First-principles data

PET-OMat-S (machine-learned potential) predicts that Ba3AlN3 (P63/m) has a formation energy per atom of -0.7 eV atom⁻¹.
r²SCAN predicts that Nb$_2$VO$_6$ (#12) has a formation energy per atom of -2.8 eV atom⁻¹.
r²SCAN gives Au$_2$Ag$_7$ (#189) a formation energy per atom of 0.0 eV atom⁻¹.
HSE gives MgCdTe2 (Cm) a formation energy per atom of -0.8 eV atom⁻¹.
TM predicts that a free-standing 2D crystal of SbAsO$_3$ (#14) (1L) (remark: doubtful: it includes the strain energy of another functional's geometry) has a formation energy per atom of -1.3 eV atom⁻¹.
optPBE-vdW gives MnCo$_4$ (#87) (remark: doubtful: it includes the strain energy of another functional's geometry) a formation energy per atom of 0.1 eV atom⁻¹.
AM05 predicts that Ca$_4$Ga$_8$SnGe$_3$ (#139) (remark: doubtful: it includes the strain energy of another functional's geometry) has a formation energy per atom of -0.3 eV atom⁻¹.
r2SCAN+D3(BJ) gives CaAsP2 (P-1) (remark: doubtful: it includes the strain energy of another functional's geometry) a formation energy per atom of -0.7 eV atom⁻¹.
HSE predicts that KTaO3 (R-3) has a formation energy per atom of -2.7 eV atom⁻¹. When KTaO3 (perovskite, Pm-3m) is measured, the formation enthalpy is -1408 kJ/mol (powder, calorimetry).
HSE predicts that Sc$_8$RuPtPd$_4$Zn$_2$ (#12) has a formation energy per atom of -0.9 eV atom⁻¹.
PET-OMat-S (machine-learned potential) gives CaZnPtGe$_2$ (#119) a formation energy per atom of -0.6 eV atom⁻¹.
PET-MAD-S 1.6+D3(BJ) (machine-learned potential) predicts that Sn$_5$S$_8$Se$_2$ (#12) has a formation energy per atom of -0.6 eV atom⁻¹.
LAK predicts that SnSiO$_4$ (#7) (remark: doubtful: it includes the strain energy of another functional's geometry) has a formation energy per atom of -2.3 eV atom⁻¹.
PBEsol+D3(BJ) predicts that CaGe4O9 (C2) (remark: doubtful: it includes the strain energy of another functional's geometry) has a formation energy per atom of -1.9 eV atom⁻¹.
r2SCAN+rVV10 gives Pb$_8$S$_5$Se$_3$ (#8) a formation energy per atom of -0.7 eV atom⁻¹.
GGA-PBEsol predicts that RbSbS$_2$ (#2) has a formation energy per atom of -0.7 eV atom⁻¹.
GGA-PBEsol gives MoCo$_2$Al (#225) a formation energy per atom of -0.2 eV atom⁻¹.
HSE gives BaGa$_4$ (#139) (remark: doubtful: it includes the strain energy of another functional's geometry) a formation energy per atom of -0.5 eV atom⁻¹.
GGA-PBEsol gives orthorhombic BaCu$_2$Se$_2$ a formation energy per atom of -0.9 eV atom⁻¹.
GGA-PBEsol predicts that Ti4CSb2 (I4/mmm) has a formation energy per atom of -0.6 eV atom⁻¹.
HSE gives zinc aluminate spinel (#227) (remark: doubtful: it includes the strain energy of another functional's geometry) a formation energy per atom of -2.8 eV atom⁻¹. Experimentally, ZnAl2O4 (Fd-3m) has a formation enthalpy of -493.6 kcal/mol (gahnite, 298 K).
HSE predicts that Ba$_2$SiSe$_3$S (#4) has a formation energy per atom of -1.7 eV atom⁻¹.
LDA gives LaAgOSe (#129) (remark: doubtful: it includes the strain energy of another functional's geometry) a formation energy per atom of -2.1 eV atom⁻¹.
r2SCAN+SOC predicts that BaPd2Ga (Pmmn) has a formation energy per atom of -0.7 eV atom⁻¹.